{"formula": "PtSi15C16", "sg": "Cm, No. 8", "xc": "r²SCAN", "ρ [g/cc]": 3.97, "formation energy ΔEcp relative to the most competing phases [meV/atom]": 180, "cohesive energy (E_coh) [eV per atom]": 6.30}
{"formula": "Mg2BaO3", "sg": "P-3m1, No. 164", "xc": "an optimally tuned hybrid (PBE-based)", "tuned short-range exact-exchange admixture [%]": 30.9, "⟨r²⟩ − ⟨r⟩² of the Wannier function used for tuning [Å²]": 0.95}
{"formula": "VTi2C3", "sg": "Immm, No. 71", "xc": "r²SCAN", "shear modulus of elasticity [GPa]": 210, "Young's modulus [GPa]": 505}
{"formula": "Ni2Nb3", "sg": "I4/mmm, No. 139", "xc": "r²SCAN", "formation enthalpy [eV per atom]": -0.09}
{"formula": "Sn4TeS3", "sg": "Pm, No. 6", "xc": "optB86b-vdW", "formation enthalpy [eV per atom]": -0.44}
{"formula": "Y2NiGe4", "sg": "Amm2", "case": "no spin", "xc": "r²SCAN", "mean atomic volume [Å³ per atom]": 19.3}
{"formula": "RhScO3", "sg": "P2_1/c, No. 14", "xc": "r²SCAN", "shear modulus of elasticity [GPa]": 79, "Young's modulus [GPa]": 211}
{"formula": "ZrSb", "sg": "Cmcm, No. 63", "xc": "r²SCAN", "mean atomic volume [Å³ per atom]": 23.8}
{"formula": "ZnNi3La2", "sg": "Fmmm, No. 69", "xc": "r²SCAN", "mean atomic volume [Å³ per atom]": 20.0}
{"formula": "Sc4C5(211) slab", "sg": "Pbam, No. 55", "xc": "r2SCAN+rVV10", "surface energy [J m-2]": 1.65}
{"formula": "cubic diindium trioxide", "xc": "r²SCAN", "depth of the hole polaron level [eV]": 1.11, "EST(h⁺) [eV]": 0.34}
{"formula": "MgCu2SiSe2S2(100) slab", "sg": "C2, No. 5", "xc": "r²SCAN", "surface energy [J m-2]": 0.37}
{"formula": "trirutile Al2TeO6", "xc": "r2SCAN+U+rVV10", "mean atomic volume [Å³ per atom]": 9.6}
{"formula": "MnP-type iridium monosilicide", "sg": "Pnma, No. 62", "xc": "GGA-PBEsol", "mean atomic volume [Å³ per atom]": 14.0, "measured": "volume = 13.99 Å³/atom (diffraction)"}
{"formula": "V5Sr2O9", "sg": "P4/mmm, No. 123", "xc": "GGA-PBEsol", "total magnetic moment per atom [μB per atom]": 0.00}
{"formula": "Lu5Si3C(21-31) slab", "sg": "P6_3/mcm, No. 193", "xc": "r²SCAN", "remark": "perhaps lowered by a distortion", "surface energy [J m-2]": 1.39}
{"formula": "FeTiGe", "sg": "P-62m, No. 189", "xc": "r²SCAN", "shear modulus of elasticity [GPa]": 79, "Young's modulus [GPa]": 200}
{"formula": "K3YF6", "sg": "P21/c", "xc": "r²SCAN", "formation enthalpy [eV per atom]": -3.58}
{"formula": "Y166", "sg": "P6/mmm, No. 191", "xc": "r²SCAN", "ρλ [10⁻¹⁶ Ω m²]": 18.0, "(ρλ)_min (best transport axis) [10⁻¹⁶ Ω m²]": 15.5, "resistivity–mean free path product along the least favorable axis [10⁻¹⁶ Ω m²]": 26.6, "majority-minus-minority spin polarisation of the current [%]": 43}
{"formula": "AlGaAsP", "sg": "R3m, No. 160", "xc": "r2SCAN+rVV10", "formation enthalpy [eV per atom]": -0.55}
{"formula": "Pt3Sc2Si5", "sg": "Ibam, No. 72", "xc": "r²SCAN", "mean atomic volume [Å³ per atom]": 16.2}
{"formula": "NbCuTe2(10-1) slab", "sg": "P2_1/m, No. 11", "xc": "r²SCAN", "remark": "on (10−1), O next to Nb, H to Nb and Te", "kinetic barrier to dissociation of surface-bound H2O with the r2SCAN meta-GGA [eV]": 1.56, "dissociative adsorption barrier of gas-phase H2O (r2SCAN) [eV]": 0.99, "r2SCAN energy of H2O fragments coadsorbed on neighboring sites [eV]": 0.74, "r2SCAN saddle-point energy for H2O dissociation [eV]": 0.99}
{"formula": "LaNiZn", "sg": "Pnma", "xc": "r²SCAN", "incompressibility [GPa]": 72}
{"formula": "Ca7Zr8Sn(BO3)16", "sg": "R-3", "xc": "PBE0", "total magnetic moment per atom [μB per atom]": 0.00}
{"formula": "Nb15CaC8", "sg": "Cm, No. 8", "xc": "r²SCAN", "ρ [g/cc]": 7.35, "formation energy ΔEcp relative to the most competing phases [meV/atom]": 121, "cohesive energy (E_coh) [eV per atom]": 7.10, "density of states at the Fermi level [per eV per atom]": 0.46}
{"formula": "Ca7BaF16(110) slab", "sg": "Fm-3m, No. 225", "xc": "r²SCAN", "surface energy [J m-2]": 0.59}
{"formula": "Ga4Pd4La3(107) slab", "sg": "Immm, No. 71", "xc": "r²SCAN", "vacuum work function [eV]": 3.61}
{"formula": "Ni2Fe5", "sg": "C2/m, No. 12", "xc": "r²SCAN", "total magnetic moment per atom [μB per atom]": 2.25}
{"formula": "InIr2Sc(110) slab", "sg": "P4/mmm, No. 123", "xc": "r²SCAN", "surface energy [J m-2]": 2.08}
{"formula": "NbLaCaSrO6", "sg": "Pc, No. 7", "case": "neutral Nb vacancy (V_Nb)", "xc": "r²SCAN", "ΔM_tot per vacancy [μ_B]": 1}
{"formula": "InS", "sg": "I4/mcm", "xc": "r2SCAN+rVV10", "formation enthalpy [eV per atom]": -0.57, "measured": "InS (Pnnm): formation enthalpy = -33 kcal/mol (298 K)"}
{"formula": "Tm2GeI2", "sg": "R-3m, No. 166", "xc": "HSE", "remark": "4f levels left out", "calculated minimum direct energy gap [eV]": 1.04}